First-principles data

| Compound | Symmetry | System | Method | Remark | Result | expt. |
|---|---|---|---|---|---|---|
| AlSiTe₃ | R-3, rhombohedral | - | AFQMC on cohesion (with the RPA's size correction) | - | cohesive energy from auxiliary-field quantum Monte Carlo 3.45 eV/atom; relative correlation contribution to the cohesive energy 50 % | - |
| AuSc₃O₆ | P-1, triclinic | - | DFT (r2SCAN) | - | mass per unit volume 6.20 g/cm³; energy relative to competing phases 20 meV/atom; cohesion energy 6.17 eV/atom | - |
| Li₂CaSiSe₄ | I-42m, tetragonal | - | DFT (r2SCAN) | - | cell volume per atom 22.6 Å³/atom | - |
| Ti₃ON | R3c, rhombohedral | (11-26)-oriented surface | DFT (r2SCAN) | - | surface energy σ 2.20 J/m^2 | - |
| Fe₄Ni | R-3m, rhombohedral | - | DFT (r2SCAN) | - | incompressibility 179 GPa | Fe0.8Ni0.2 (alloy, ε (hcp), P63/mmc): bulk modulus 171.8 GPa (high-pressure phase, extrapolated to zero pressure, diamond-anvil XRD) |
| RbTl₂GeS₃ | C2/m, monoclinic | - | r2SCAN+rVV10 | - | formation energy from the elements -0.71 eV/atom | - |
| layered antiperovskite Li₇O₂Br₃ | I4/mmm, tetragonal | element: Li, temperature: 600, vacancies: 2 | PET-MAD, by classical dynamics | - | base-10 logarithm of the lithium tracer diffusivity D* (or its upper bound) at 600 K and 2% vacancies on the Li sublattice, by MD using a universal MLIP -7.09 cm²/s; log₁₀ Li-ion conductivity (or upper bound) at 600 K with 2% Li vacancies from MD with a universal interatomic potential -1.73 S/cm; E_a for Li diffusion (2% Li-site vacancies, uMLIP-MD) 0.30 eV | - |
| Cs₄InI₅ | P4, tetragonal | (1 0 1)-oriented surface | r2SCAN+rVV10 | - | surface energy σ 0.28 J/m^2 | - |
| cubic barium tin oxide | - | spin-restricted | DFT (r2SCAN) | - | shear modulus 103 GPa; E-modulus 253 GPa | BaSnO3 (Pm-3m): shear modulus 99.9 GPa (polycrystal, 95% dense, ultrasonic pulse-echo); BaSnO3 (cubic, Pm-3m): Young's modulus 244 GPa (ceramic) |
| KTlSe₃ | Cmc2₁, orthorhombic | - | DFT (r2SCAN) | - | incompressibility 20 GPa | - |
| SrCa₂Sb₂ | P-3m1, trigonal | - | DFT (r2SCAN) | - | cell volume per atom 36.5 Å³/atom | - |
| Li₄SrP₃ | P4/mmm, tetragonal | - | the RPA on the volume (on r2SCAN's orbitals) | - | V_0 (RPA) 17.60 Å³/atom | - |
| V5O12 | P21/c | - | r2SCAN+U | - | formation energy from the elements -2.30 eV/atom | - |
| Sb₂TeBr | R-3m, rhombohedral | - | r2SCAN+rVV10 | - | shear modulus 13 GPa; E-modulus 32 GPa | - |
| aluminium arsenate | I-4, tetragonal | - | G0W0 with the Bethe-Salpeter equation (from r2SCAN) | - | calculated optical energy gap from BSE on top of G0W0 6.94 eV; lowest G₀W₀-BSE excitation energy at Q = 0 6.94 eV; calculated binding energy of the exciton associated with the optical gap 1.63 eV | - |
| C54-titanium disilicide | - | (1 0 1)-oriented surface | DFT (r2SCAN) | - | surface energy σ 2.01 J/m^2 | - |
| LiGdBr | P-3m1, trigonal | - | r2SCAN+rVV10 | - | calculated band-gap energy 0.00 eV | - |
| CaPb3Te4 | Cmmm | - | G₀W₀@HSE06 with spin-orbit coupling | - | E_inv (G0W0, negative for inverted bands) 0.51 eV; energy margin of the topological classification (G0W0) 0.51 eV | - |
| ordered In₂Se₀.₅S₂.₅ | Pmmn, orthorhombic | - | r2SCANh | - | calculated minimum vertical gap between the valence and conduction bands 1.39 eV; calculated E_g^SOC 1.39 eV; mass per unit volume 4.717 g/cm³; energy relative to competing phases 69 meV/atom | - |
| Ba2SiSe3S | P21/m | - | r2SCAN+rVV10 | - | formation energy from the elements -1.75 eV/atom | - |
| Fe3Si | Fm-3m | transition: Curie | r2SCAN linear response, Monte Carlo | - | T_C from linear-response J_ij 1089 K | Curie temperature 840 K (D03, approximate) |
| NbRhSn half-Heusler | - | (3 3 1)-oriented surface | DFT (r2SCAN) | may be polar | surface energy σ 2.18 J/m^2 | - |
| Ca₄AsCl₅ | C2/m, monoclinic | (2 0 -1)-oriented surface | DFT (r2SCAN) | - | surface energy σ 0.31 J/m^2 | - |
| neodymium orthoferrite | Pnma, orthorhombic | - | r2SCAN+U | 4f moments left out | largest site-resolved magnetic moment 3.93 μ_B; spontaneous magnetization 0.00 T; magnetic energy difference ΔE = E_other − E_FM (lowest-energy other order) -228 meV per magnetic atom | ordered moment 4.57 μB (for Fe, 43 K, neutron powder diffraction), saturation magnetisation 0.00616 T (orthoferrite, weak net moment of canted antiferromagnet) |